Computed values

- YThP₂ (R3̄m): r2SCAN width of the transparency window above the lowest plasmon 0.26 eV, width of the hyperbolic energy window 0.00 eV, chroma C* 6, lightness L* 60, redness (a*) -2, CIELAB b* -5
- KY(TeO₃)₂ (Pnma): r2SCAN with independent particles and HSE06's gap, at long wavelengths Δn(ω→0) in the IPA 0.095, static refractive index in the independent-particle approximation 1.86
- LiTh₂N₃ (Immm): r2SCAN+rVV10 density 8.59 g/cm3, E_coh per atom 6.40 eV per atom
- Mg3BN3 (P63/mmc): r2SCAN+rVV10 magnetization M 0.0 μB per atom
- RbPb(CO3)Cl (P-6m2): r2SCAN density 4.49 g/cm3, energy above the lowest-energy combination of other phases 37 meV/atom, E_coh per atom 4.67 eV per atom
- Sr2TaN3 (Cmc21): r2SCAN with spin-orbit coupling r2SCAN spin splitting at the valence band maximum 31 meV, CBM spin splitting (r2SCAN) 0.000 meV, Rashba parameter at the conduction band minimum (r2SCAN) 0.03 eV Å, valence-band-edge valley splitting calculated with r²SCAN 31 meV
- Ag₂CuTaSe₄ (P4̄2m): PBE magnetization M 0.0 μB per atom
- KBrO₃ (R3m): r2SCAN high-frequency dielectric constant 2.80, minimum optical phonon frequency at q = 0 98 cm-1, highest optical phonon frequency for q → 0 including the nonanalytic term 806 cm-1, mean polar phonon frequency 120 cm-1
- LiCaN (Pnma): HSE06+D3 formation enthalpy -0.8 eV per atom; vs observed: formation enthalpy = -217 kJ/mol (powder, high-temperature oxide melt drop solution calorimetry)
- BaSn₂Te₂S (Pm), gap: HSE06, wavelength: 589, thickness: 500: r2SCAN with independent particles and HSE06's gap, where absorption reaches 1 per μm optical absorption edge taken at α = 1 μm⁻¹ 0.80 eV
- SnGeO₃ (R3̄): vdW-DF-cx formation enthalpy -1.6 eV per atom
- Ca₂ZnP₂ (Cmc2₁): PBEsol mean atomic volume 21 Å3/atom
- Sc2InZrN2 (P63/mmc): r2SCAN mean atomic volume 15 Å3/atom
- SbF₃ (Pnma): HSE06 calculated Eg 5.8 eV; vs observed: SbF3 (Ama2): optical gap = 4.3 eV (UV-vis-NIR absorption edge)
- Tl2Ba3N4 (Pnna): r2SCAN (remark: without LO-TO splitting) highest-frequency Γ mode without LO–TO splitting 489 cm-1
- Mg₆SbAsN₂ (P4/mmm): HSE06 formation enthalpy -0.7 eV per atom